DFT results

- InI (space group Cmcm), +0.8% uniaxial strain along [010]: PET-OMat-S+D3(BJ) (machine-learned potential) mean atomic volume 36.0 Å3/atom; vs lab value: unstrained InI (Cmcm): volume = 37.35 Å³/atom (diffraction)
- rutile-type silicon dioxide, at 2 GPa: GGA-PBEsol theoretical VBM–CBM gap 5.42 eV; vs lab value: SiO2 (P42/mnm) at ambient pressure: optical gap = 8.75 eV (single crystal, 290 K, optical absorption threshold)
- monoclinic ordered Hf0.5Ti0.5O2 (space group C2), -1% biaxial strain in the (001) plane: GGA-PBEsol length of lattice vector a 5.432 Å, unit cell dimension b 5.439 Å, lattice constant c 5.735 Å, theoretical density 6.443 g/cm^3, mean NN distance 1.945 Å, distance from titanium to the closest atom in its first coordination shell 1.909 Å; vs lab value: unstrained Hf0.5Ti0.5O2 (Pbcn): density = 7.21 g/cm³
- monoclinic ordered Ga1.5Al0.5O3 (space group Cm), -1.5% biaxial strain in the (001) plane, other dimensions held: GGA-PBEsol reciprocal of the direction-averaged inverse hole effective mass 2.774 mₑ, energy difference ΔE with respect to the unstrained lattice 6.314 meV per atom, average in-plane stress (tensile positive) -6.234 GPa
- monoclinic Ru2PdNiSi4 (space group Pm): GGA-PBEsol (remark: doubtful: it includes the strain energy of another functional's geometry) E_form -0.62 eV atom⁻¹
- MnFe2Pd2Ni7 (space group P4mm), -1% biaxial strain in the (001) plane: GGA-PBEsol net magnetization 1.18 μB/atom
- ZrNiGeSi (space group Pmn21): PET-OMat-S (machine-learned potential) frequency of the lowest Γ-point optical mode (negative values denote imaginary frequencies) 72.39 1/cm
- orthorhombic W2MoO9 (space group Cmmm), +2% uniaxial strain along [100]: GGA-PBE longitudinal stress in uniaxial tension (+) or compression (−) 6.622 GPa
- rhombohedral ScAl3O6 (space group R3), +3.6% uniaxial strain along [0001]: GGA-PBEsol mean atomic volume 9.4 Å3/atom
- hexagonal ZrN (zirconium mononitride) (space group P63/mmc), -1% biaxial strain in the (11-20) plane: PET-MAD-S 1.6 (machine-learned potential) frequency of the lowest Γ-point optical mode (negative values denote imaginary frequencies) 173.3 1/cm
- tetragonal ScAu2 (space group I4/mmm): PET-OMat-S (machine-learned potential) frequency of the lowest Γ-point optical mode (negative values denote imaginary frequencies) 87.66 1/cm
- monoclinic W2Re2SeTe7 (space group Pm): optB88-vdW mean atomic volume 26.3 Å3/atom
- WTe2, sheet: GGA-PBE E_vac − E_CBM 3.62 eV
- tetragonal Nb (niobium metal) (space group I4/mmm): MACE-MPA-0 (machine-learned potential) mean atomic volume 18.4 Å3/atom; vs lab value: Nb (Im-3m): volume = 18.56 Å³/atom (diffraction)
- orthorhombic TiW2NbO8 (space group Pmmm): GGA-PBE (remark: without LO-TO splitting) highest Γ-point phonon frequency 706 1/cm
- rhombohedral Pb3CdTe4 (space group R-3m): PET-OMat-S (machine-learned potential) E_form -0.38 eV atom⁻¹
- Ta5WN6 (space group P-31m): SevenNet-l3i5 (machine-learned potential) C44 126.1 GPa
- orthorhombic Pt3Pd3GeSi2 (space group Amm2), -2.4% biaxial strain in the (001) plane: rSCAN near-Fermi-level density of states (DOS, window half-width ≈ 0.2 eV) 0.193 states/eV per atom, energy difference ΔE with respect to the unstrained lattice 7.688 meV per atom, average in-plane stress (tensile positive) -3.417 GPa
- tetragonal Li6ZnO4 (space group P42/nmc), +0.5% biaxial strain in the (001) plane: HSE06@PBE theoretical direct band gap 5.261 eV
- rhombohedral Sc2InAlO6 (space group R3): DFT-LDA CBM effective mass 0.51 mₑ
- tetragonal Hg2InVAs4 (space group I-4): GGA-PBE theoretical density 6.564 g/cm^3, mean NN distance 2.495 Å, length of lattice vector a 6.087 Å, lattice constant c 11.83 Å, mean distance d_avg of the 4 nearest atoms from the Hg site 2.709 Å
- monoclinic Pb3Ti2SnO9 (space group Cm), +4.5% shear strain between [001] and [010]: GGA-PBE (remark: doubtful) CBM effective mass 1.20 mₑ
- rock-salt hafnium monocarbide (space group Fm-3m): GGA-PBEsol near-Fermi-level density of states (DOS, window half-width ≈ 0.2 eV) 0.144 states/eV per atom, direction-averaged Drude plasma frequency 3.538 eV, ρ0λ averaged over transport directions 27.20 10⁻¹⁶ Ω m²
- cubic LiHgP (space group F-43m), +2% biaxial strain in the (111) plane: GGA-PBE energy difference ΔE with respect to the unstrained lattice 5.023 meV per atom, average in-plane stress (tensile positive) 2.022 GPa
- trigonal LiSrLaHf3O9 (space group P3m1): GGA-PBE (remark: doubtful) E_form -3.28 eV atom⁻¹
- orthorhombic MnFe2Ni3 (space group Pmma): PET-OMat-S (machine-learned potential) frequency of the lowest Γ-point optical mode (negative values denote imaginary frequencies) 108.6 1/cm
- rock-salt YAs (space group Fm-3m): GGA-PBEsol near-Fermi-level density of states (DOS, window half-width ≈ 0.2 eV) 0.117 states/eV per atom
- cubic ordered In0.25Al0.75As (space group P-43m), +1.5% uniaxial strain along [001]: GW (G₀W₀@PBE) theoretical direct band gap 1.793 eV
- rhombohedral ordered In0.25Ga0.75P (space group R3m), +1.6% biaxial strain in the (11-20) plane: GFN1-xTB (tight binding) energy difference ΔE with respect to the unstrained lattice 5.184 meV per atom, average in-plane stress (tensile positive) 2.208 GPa
- tetragonal TiAl3 (titanium trialuminide) (space group I4/mmm), on the lattice of ZrAl3: r²SCAN near-Fermi-level density of states (DOS, window half-width ≈ 0.2 eV) 0.341 states/eV per atom
- cubic ordered Hf0.25Zr0.75N (space group Pm-3m): GGA-PBEsol bulk modulus B0 276 GPa
- trigonal SnGeSi2O8 (space group P3), +1.6% biaxial strain in the (0001) plane: PBE+D3 CBM effective mass 0.64 mₑ